Relaxed structures from a DFT study of Ti on Mg's site in MgAl2O4 (Fd-3m)

They can include metastable forms and reference structures, such as a clean host or a free molecule. Learned potentials proposed many of the starting structures, and made any amorphous part.

A periodic cell (Al24Mg11O48Ti, charge +1, net moment 1 μB), relaxed in HSE06:
84
Lattice="-8.0847 -4.0424 4.0424 -4.0424 4.0424 8.0847 -4.0424 8.0847 -4.0424" pbc="T T T"
Al -4.041 6.018 -2.023
O -5.942 6.174 -1.919
O -10.013 3.926 -0.093
O -4.145 6.176 -0.125
O -5.938 7.975 -0.128
Al -2.047 2.023 0.001
Al -8.054 4.037 -0.001
Al -6.058 6.061 -0.008
O -3.931 1.909 0.112
O -6.167 4.153 0.106
O -7.978 5.951 0.104
Mg -7.073 1.01 1.011
Ti -11.117 5.05 1.006
Mg -7.07 9.091 1.002
O -3.93 0.114 1.904
O -10.215 1.904 1.907
O -2.119 1.905 1.906
O -7.981 4.158 1.903
O -6.166 5.955 1.9
Al -2.046 -0.005 2.014
Al -4.043 2.025 2.022
Al -6.055 4.041 2.02
Al -8.055 6.066 2.012
O -8.19 -0.118 2.138
O -5.953 2.134 2.129
O -12.215 3.926 2.11
O -4.147 3.932 2.127
O -10.014 6.174 2.108
O -8.201 7.966 2.123
Mg -5.047 -0.998 3.02
Mg -9.088 3.026 3.035
Mg -5.044 7.065 3.027
O -8.173 -1.91 3.949
O -9.985 -0.118 3.932
O -4.149 2.132 3.93
O -5.95 3.938 3.928
O -8.209 6.166 3.913
O -9.999 7.966 3.921
Al -8.084 0.038 4.039
Al -6.058 2.03 4.035
Al -4.043 4.041 4.036
Al -8.087 8.074 4.036
Al -12.123 4.037 4.068
O -10.22 4.158 4.142
O -12.018 5.951 4.144
Al -10.11 6.066 4.068
O -6.174 0.11 4.151
O -7.969 1.919 4.153
O -6.174 8.174 4.151
O -7.972 9.988 4.151
Mg -11.112 1.01 5.049
Mg -7.073 5.057 5.05
Mg -11.12 9.091 5.053
O -7.972 0.11 5.948
O -6.176 1.917 5.946
O -7.972 8.174 5.949
O -12.016 4.153 5.955
O -3.928 4.155 5.961
O -10.223 5.955 5.957
Al -6.063 0.037 6.06
Al -8.087 2.03 6.064
Al -10.103 4.041 6.067
Al -12.131 6.061 6.065
Al -6.058 8.073 6.064
O -9.993 2.134 6.169
O -8.195 3.938 6.172
O -14.042 6.174 6.181
O -5.937 6.165 6.185
O -12.251 7.975 6.185
Mg -9.103 -0.998 7.076
Mg -5.058 3.022 7.065
Mg -9.095 7.065 7.078
O -8.192 2.132 7.973
O -9.996 3.932 7.975
O -12.248 6.176 7.977
Al -10.101 2.025 8.079
Al -8.087 4.041 8.079
Al -14.146 6.018 8.081
O -10.218 0.114 8.192
O -12.011 1.909 8.191
O -6.161 4.155 8.195
O -10.217 1.905 10.004
Al -10.109 -0.005 10.076
Al -12.122 2.023 10.076

A periodic cell (Al24Mg11O48Ti, net moment 2 μB), relaxed in HSE06:
84
Lattice="-8.0847 -4.0424 4.0424 -4.0424 4.0424 8.0847 -4.0424 8.0847 -4.0424" pbc="T T T"
Al -4.051 6.05 -2.016
O -5.969 6.161 -1.903
O -9.946 3.887 -0.162
O -4.163 6.159 -0.098
O -5.969 7.964 -0.098
Al -2.036 2.03 -0.012
Al -8.067 4.029 -0.012
Al -6.068 6.058 0.002
O -3.935 1.911 0.107
O -6.171 4.146 0.113
O -7.979 5.945 0.114
Mg -7.064 1.009 1.003
Ti -11.115 5.048 1.007
Mg -7.076 9.096 1.007
O -3.935 0.111 1.906
O -10.219 1.921 1.903
O -2.129 1.91 1.907
O -7.976 4.148 1.909
O -6.173 5.946 1.914
Al -2.037 -0.009 2.028
Al -4.04 2.022 2.019
Al -6.065 4.037 2.022
Al -8.069 6.068 2.03
Al -10.096 8.096 2.027
O -8.201 -0.095 2.115
O -5.95 2.128 2.131
O -4.153 3.928 2.133
O -8.181 7.987 2.137
O -12.285 3.887 2.176
O -9.949 6.216 2.173
Mg -5.046 -1.012 3.028
Mg -9.091 3.024 3.031
Mg -5.055 7.076 3.029
O -8.24 -1.865 3.883
O -10.008 -0.095 3.922
O -4.153 2.131 3.929
O -5.952 3.926 3.932
O -8.18 6.182 3.943
O -9.985 7.987 3.941
Al -8.091 0.014 4.032
Al -6.061 2.016 4.04
Al -4.043 4.041 4.041
Al -8.081 8.091 4.041
Al -12.134 4.03 4.055
O -10.213 4.148 4.146
O -12.009 5.945 4.143
Al -10.093 6.068 4.053
O -6.172 8.199 4.148
O -6.172 0.104 4.151
O -7.97 1.911 4.152
O -7.971 10.006 4.152
Mg -7.073 5.048 5.05
Mg -11.116 9.096 5.047
Mg -11.12 1.009 5.058
O -6.173 1.911 5.95
O -10.208 5.946 5.95
O -7.972 0.104 5.951
O -12.01 4.146 5.951
O -3.93 4.154 5.952
O -7.975 8.199 5.95
Al -8.083 2.016 6.062
Al -10.1 4.037 6.058
Al -12.12 6.058 6.054
O -9.991 2.128 6.172
O -8.191 3.927 6.17
O -14.026 6.161 6.153
O -5.965 6.184 6.157
O -12.22 7.964 6.154
Mg -9.095 -1.012 7.076
Mg -5.054 3.029 7.068
Mg -9.094 7.076 7.067
O -8.194 2.13 7.97
O -9.99 3.928 7.969
O -12.22 6.158 7.959
Al -10.103 2.022 8.082
Al -8.082 4.04 8.079
Al -14.137 6.05 8.071
O -10.216 0.111 8.188
O -12.015 1.911 8.188
O -6.171 4.154 8.192
O -10.215 1.91 9.994
Al -10.094 -0.009 10.086
Al -12.135 2.03 10.087
Al -14.15 4.051 10.099

A periodic cell (Al24Mg11O48Ti, charge +2), relaxed in DD-RSH-CAM:
84
Lattice="-8.0847 -4.0424 4.0424 -4.0424 4.0424 8.0847 -4.0424 8.0847 -4.0424" pbc="T T T"
Al -4.029 5.986 -2.031
O -5.907 6.202 -1.932
O -4.126 6.21 -0.156
O -5.91 7.988 -0.151
Al -2.08 2.005 0.007
O -10.07 3.999 -0.033
Al -8.018 4.055 0.004
Al -6.039 6.074 -0.018
O -3.938 1.899 0.117
O -6.154 4.172 0.101
O -7.959 5.957 0.103
Mg -7.082 1.009 1.02
Ti -11.115 5.053 1.007
Mg -7.072 9.094 1.003
O -3.938 0.115 1.903
O -10.216 1.885 1.907
O -2.128 1.897 1.899
O -7.968 4.171 1.892
O -6.151 5.959 1.883
Al -2.081 0.006 2.007
Al -4.053 2.024 2.022
Al -6.041 4.042 2.017
Al -8.017 6.059 2.003
O -5.955 2.142 2.13
O -4.147 3.927 2.119
O -12.157 4.001 2.054
O -10.068 6.104 2.052
O -8.227 7.937 2.114
O -8.183 -0.155 2.166
Mg -5.055 -0.999 3.017
Mg -9.087 3.038 3.036
Mg -5.037 7.058 3.028
O -9.957 -0.155 3.939
O -4.155 2.135 3.923
O -5.943 3.942 3.917
O -8.233 6.153 3.89
O -10.009 7.937 3.896
O -8.119 -1.988 4.004
Al -8.075 0.064 4.047
Al -6.059 2.041 4.032
Al -4.042 4.036 4.022
Al -8.092 8.054 4.03
Al -12.119 4.055 4.104
Al -10.119 6.06 4.108
O -6.183 0.115 4.157
O -7.969 1.925 4.154
O -10.23 4.172 4.155
O -12.019 5.957 4.164
O -6.178 8.156 4.159
O -7.967 9.968 4.156
Mg -11.102 1.009 5.04
Mg -7.072 5.05 5.05
Mg -11.119 9.094 5.05
O -7.966 0.114 5.939
O -6.181 1.924 5.942
O -7.963 8.156 5.944
Al -6.073 0.066 6.05
O -12.022 4.172 5.969
O -3.92 4.155 5.951
O -10.239 5.959 5.972
Al -8.09 2.041 6.064
Al -10.105 4.042 6.082
Al -12.141 6.074 6.084
Al -6.05 8.05 6.072
O -9.992 2.142 6.168
O -8.205 3.942 6.18
O -5.913 6.147 6.209
O -14.054 6.202 6.215
O -12.274 7.988 6.212
Mg -9.105 -0.999 7.068
Mg -5.058 3.026 7.064
Mg -9.094 7.058 7.086
O -8.199 2.135 7.967
O -10.003 3.927 7.976
O -12.278 6.21 7.997
Al -10.101 2.024 8.069
Al -8.1 4.036 8.081
Al -14.154 5.987 8.094
O -10.22 0.115 8.184
O -12.005 1.899 8.185
O -6.171 4.156 8.202
Al -10.116 0.005 10.041
O -10.224 1.897 9.995
Al -12.115 2.005 10.042

A periodic cell (Al24Mg11O48Ti, charge +1, net moment 1 μB), relaxed in DD-RSH-CAM:
84
Lattice="-8.0847 -4.0424 4.0424 -4.0424 4.0424 8.0847 -4.0424 8.0847 -4.0424" pbc="T T T"
Al -4.041 6.019 -2.023
O -5.939 6.179 -1.915
O -10.011 3.925 -0.095
O -4.149 6.181 -0.129
O -5.934 7.971 -0.131
Al -2.047 2.023 0
Al -8.054 4.037 -0.001
Al -6.057 6.061 -0.008
O -3.927 1.905 0.115
O -6.171 4.157 0.11
O -7.975 5.948 0.108
Mg -7.074 1.01 1.011
Ti -11.117 5.05 1.006
Mg -7.07 9.091 1.003
O -3.926 0.118 1.9
O -10.219 1.901 1.904
O -2.122 1.902 1.902
O -7.978 4.161 1.899
O -6.17 5.95 1.897
Al -2.046 -0.005 2.014
Al -4.043 2.026 2.021
Al -6.055 4.04 2.02
Al -8.054 6.066 2.013
O -8.194 -0.122 2.141
O -5.95 2.137 2.133
O -12.218 3.925 2.112
O -4.151 3.929 2.13
O -10.012 6.176 2.11
O -8.205 7.962 2.127
Mg -5.045 -0.998 3.018
Mg -9.086 3.024 3.037
Mg -5.045 7.066 3.027
O -8.176 -1.909 3.947
O -9.981 -0.122 3.928
O -4.153 2.136 3.926
O -5.947 3.933 3.924
O -8.212 6.171 3.91
O -9.995 7.962 3.918
Al -8.084 0.036 4.039
Al -6.058 2.028 4.035
Al -4.044 4.041 4.035
Al -8.087 8.075 4.036
Al -12.124 4.037 4.069
O -10.223 4.161 4.145
O -12.014 5.948 4.147
Al -10.109 6.066 4.069
O -6.178 0.112 4.154
O -7.966 1.913 4.157
O -6.177 8.179 4.154
O -7.969 9.986 4.154
Mg -11.112 1.01 5.049
Mg -7.073 5.055 5.05
Mg -11.119 9.091 5.052
O -7.968 0.112 5.945
O -6.18 1.912 5.943
O -7.968 8.179 5.945
O -12.013 4.157 5.951
O -3.924 4.159 5.957
O -10.226 5.95 5.953
Al -6.063 0.035 6.06
Al -8.087 2.028 6.065
Al -10.103 4.04 6.067
Al -12.13 6.061 6.065
Al -6.058 8.074 6.064
O -9.99 2.137 6.173
O -8.198 3.933 6.176
O -14.037 6.179 6.184
O -5.934 6.17 6.188
O -12.254 7.971 6.188
Mg -9.104 -0.997 7.077
Mg -5.06 3.021 7.063
Mg -9.095 7.066 7.078
O -8.196 2.136 7.97
O -9.992 3.929 7.972
O -12.251 6.181 7.973
Al -10.101 2.026 8.079
Al -8.087 4.041 8.079
Al -14.146 6.02 8.081
O -10.222 0.118 8.197
O -12.008 1.905 8.195
O -6.165 4.159 8.198
O -10.221 1.902 10
Al -10.108 -0.005 10.076
Al -12.123 2.023 10.075

A periodic cell (Al24Mg11O48Ti, net moment 2 μB), relaxed in DD-RSH-CAM:
84
Lattice="-8.0847 -4.0424 4.0424 -4.0424 4.0424 8.0847 -4.0424 8.0847 -4.0424" pbc="T T T"
Al -4.053 6.051 -2.014
Al -6.079 8.074 -2.013
O -5.968 6.163 -1.898
O -9.94 3.881 -0.168
O -4.168 6.161 -0.099
O -5.967 7.959 -0.1
Al -2.036 2.032 -0.014
Al -8.067 4.028 -0.013
Al -6.07 6.057 0.003
O -3.931 1.907 0.11
O -6.176 4.148 0.117
O -7.977 5.941 0.118
Mg -7.064 1.009 1.002
Ti -11.115 5.048 1.007
Mg -7.075 9.096 1.007
O -3.93 0.115 1.902
O -10.222 1.919 1.9
O -2.132 1.907 1.904
O -7.973 4.152 1.906
O -6.177 5.942 1.912
Al -4.04 2.022 2.019
Al -6.065 4.037 2.022
Al -8.069 6.07 2.031
Al -10.094 8.096 2.028
O -8.205 -0.097 2.117
O -5.946 2.131 2.135
O -4.157 3.925 2.137
O -8.183 7.986 2.142
O -12.291 3.881 2.182
O -9.942 6.223 2.18
Mg -5.045 -1.011 3.027
Mg -9.09 3.023 3.032
Mg -5.055 7.076 3.029
O -8.246 -1.859 3.877
O -10.006 -0.096 3.917
O -4.156 2.134 3.926
O -5.949 3.922 3.929
O -8.182 6.187 3.941
O -9.981 7.985 3.939
Al -8.092 0.014 4.03
Al -6.061 2.016 4.039
Al -4.044 4.041 4.041
Al -8.08 8.093 4.042
Al -12.135 4.028 4.055
O -10.216 4.152 4.149
O -12.005 5.941 4.145
Al -10.091 6.07 4.053
O -6.175 0.107 4.154
O -7.967 1.906 4.156
O -6.176 8.205 4.151
O -7.967 10.004 4.156
Mg -7.073 5.049 5.05
Mg -11.115 9.096 5.047
Mg -11.121 1.009 5.058
O -7.969 0.107 5.947
O -6.177 1.906 5.946
O -12.006 4.148 5.946
O -3.927 4.157 5.949
O -10.211 5.942 5.945
O -7.972 8.205 5.947
Al -14.135 8.074 6.044
Al -8.083 2.016 6.062
Al -10.1 4.037 6.057
Al -12.119 6.057 6.053
O -9.988 2.131 6.176
O -8.194 3.922 6.174
O -14.021 6.163 6.155
O -5.964 6.189 6.159
O -12.223 7.959 6.155
Mg -9.096 -1.011 7.077
Mg -5.055 3.028 7.067
Mg -9.094 7.077 7.067
O -8.197 2.134 7.966
O -9.985 3.925 7.966
O -12.221 6.16 7.954
Al -10.103 2.022 8.082
Al -8.081 4.04 8.079
Al -14.136 6.051 8.07
O -10.22 0.115 8.193
O -12.012 1.907 8.192
O -6.174 4.157 8.196
O -10.219 1.906 9.991
Al -12.136 2.032 10.087
Al -14.151 4.053 10.099
